Calculated properties

Compound & Space group & Functional & ΔH_f [eV atom⁻¹] & experiment \\
\hline
AlLiO2 & I4_1/amd & PBEsol & -2.77 & AlLiO2 (P41212): formation enthalpy = -1190 kJ/mol (298 K, Kubaschewski's thermochemical tables) \\